First-principles data

Formula, Space group, System, Theory, Remark, Magnetic moment [μB per atom], experiment
cubic Mn2FeGa, -, under biaxial strain of -2% in the (001) plane, LDA, doubtful, 0.27, "unstrained Mn2FeGa (tetragonal Heusler (D0_22-type), I4/mmm): saturation moment per atom 0.1775 μB (5 K, magnetometry)"
RhAu, P4/mmm, -, LDA (VWN), -, 0.00, -
ordered Cs0.5Rb1.5NiO2, Amm2, -, HSE06, -, 0.40, -
rock-salt CrC, -, under biaxial strain of +1.6% in the (110) plane, optB88-vdW, -, 0.75, -
Mn2RhIn, F-43m, using the Mn2CoIn cell parameters, r2SCAN+rVV10, -, 2.00, -
Rb2VF4, I4/mmm, under biaxial strain of +0.5% in the (001) plane, HSE06, -, 0.00, -
HfIrCoAl, F-43m, -, optB86b-vdW+SOC, -, 0.24, -
L11 CuNi, R-3m, -, HISS, doubtful, 0.52, -
InMnGaF6, P312, under biaxial strain of +3% in the (0001) plane, AM05, -, 0.56, -
Mn2CoB2, Cmmm, -, optB88-vdW, -, 1.12, -
GdGaO3, C2/m, -, mBEEF, -, 1.40, -
TiFeNiAl, F-43m, +4.5% biaxial strain in the (001) plane, HSEsol, doubtful, 0.25, -